Computed values

Pb₂HfTiO₆ in I4mm, No. 107 | r2SCAN | volume: 13.3 Å³ per atom
TiCo in Pm3̄m, No. 221 | LDA (VWN) | net magnetic moment: 0.00 μB per atom
TaNbO5 in Pm, +3% uniaxial strain along [001], other dimensions held | PBE | mean distance to the nearest neighbour: 1.941 Å | shortest distance from O to its first shell of neighbours: 1.885 Å | longest distance from O to its first shell of neighbours: 2.231 Å
Ga₆Sb₅As in P3m1, No. 156 | PBEsol | volume: 27.6 Å³ per atom
Au₄NBr in I4̄m2, No. 119 | PET-MAD-S 1.6 (machine-learned potential) | formation energy: 0.54 eV per atom
MnZnTiO₄ in P4₁22, No. 91 | r2SCAN | largest spin moment on one atom: 4.470 μB
TaP in P-6m2 | r2SCAN (remark: without LO-TO splitting) | highest zone-center phonon frequency: 366 cm⁻¹ [observed: TaP (I41md): highest zone-centre phonon = 411 cm⁻¹ (single crystal, Raman at room temperature)]
GaBNP in P3m1, No. 156, at 10 GPa | WC | lowest optical phonon at the zone centre (negative if imaginary): 149.1 cm⁻¹
GaY₄N₅ in R3m, No. 160 | optB86b-vdW | mean electron effective mass: 0.21 electron masses
Ni9Cu3O16 in P-4m2 | PBE+U | formation energy: -1.00 eV per atom
rock-salt cesium chloride | RPBE | volume: 48.8 Å³ per atom [observed: volume = 43.24 Å³/atom (diffraction)]
caesium lithium tungstate (CsLiWO₄) in F4̄3m, No. 216 | r2SCAN | shear modulus (Hill average): 14.24 GPa | Young's modulus (Hill average): 37.84 GPa | elastic constant C11: 47.95 GPa | elastic constant C12: 31.41 GPa | elastic constant C44: 20.48 GPa
PtPd4 in R-3m, +2% uniaxial strain along [0001] | PET-OMat-S (machine-learned potential) | energy relative to the unstrained cell: 3.239 meV/atom | uniaxial stress, positive in tension: 3.410 GPa
Ni₅Mg₄Ga in P4/m, No. 83 | PBE | density of states within about 0.2 eV of the Fermi level: 0.604 states/eV per atom
GeSi₂N₄ in R3m, No. 160 | PBE (remark: without LO-TO splitting) | highest zone-center phonon frequency: 910 cm⁻¹
orthorhombic PdS2 in Pbca | optB88-vdW | volume: 19.7 Å³ per atom [observed: volume = 18.99 Å³/atom (diffraction)]
Ge2YGaTe5 in R3m | LDA | volume: 27.8 Å³ per atom
L12 MnZn₃ | r2SCAN (remark: not the ground state) | net magnetic moment: 0.81 μB per atom
gallium(II) sulfide (GaS) in P6₃/mmc, No. 194, starting model isostructural with NiAs | LDA (remark: doubtful: it includes the strain energy of another functional's geometry) | energy relative to the P-6m2 structure: 238.9 meV/atom
Na2HPO4 in P21, +1% uniaxial strain along [010], other dimensions held | PBEsol | energy relative to the unstrained cell: 0.141 meV/atom | uniaxial stress, positive in tension: 0.821 GPa
In₃GaTe₂Se₂ in P3m1, No. 156, +3% (0001) biaxial strain | PBE+D3(BJ) | strain normal to the (0001) plane: -2.608 %
TaNbSb₂ in Imm2, No. 44 | revTPSS (remark: doubtful: it includes the strain energy of another functional's geometry) | formation energy: -0.14 eV per atom
TaGeSi in Fdd2, No. 43 | PBEsol | density of states within about 0.2 eV of the Fermi level: 0.343 states/eV per atom
MoMn in R3̄m, No. 166 | MACE-MPA-0 (machine-learned potential) (remark: not the ground state) | formation energy: 0.30 eV per atom
cubic LAO in Pm3̄m, No. 221, +0.8% (001) biaxial strain | PBEsol | volume: 10.8 Å³ per atom [observed: unstrained LaAlO3 (Pm-3m): volume = 11.08 Å³/atom (diffraction)]
InGaSe₂Te in R3m, No. 160 | LDA | volume: 23.9 Å³ per atom
YScGaN₃ in P3m1, No. 156 | PET-OMat-S (machine-learned potential) | lowest optical phonon at the zone centre (negative if imaginary): 76.55 cm⁻¹
In₂AlN₃ in P3̄m1, No. 164 | PET-OMAD-S (machine-learned potential) | volume: 11.1 Å³ per atom
La2PtAu in Amm2 | PBEsol | calculated band gap: 0.00 eV
Li4CaSe2I2 in P4/mmm | PBE+D3 | formation energy: -1.45 eV per atom
nickel disilicide (NiSi₂) in Fm3̄m, No. 225, +1% strain applied along the [111] axis | PET-OMAD-S (machine-learned potential) | energy relative to the unstrained cell: 0.436 meV/atom | uniaxial stress, positive in tension: 1.206 GPa
ScInGa₂O₆ in R3, No. 146 | SevenNet-0 (machine-learned potential) | shear modulus (Hill average): 62.63 GPa | Young's modulus (Hill average): 166.4 GPa | elastic constant C11: 286.6 GPa | elastic constant C12: 148.1 GPa | elastic constant C13: 99.42 GPa | elastic constant C33: 214.9 GPa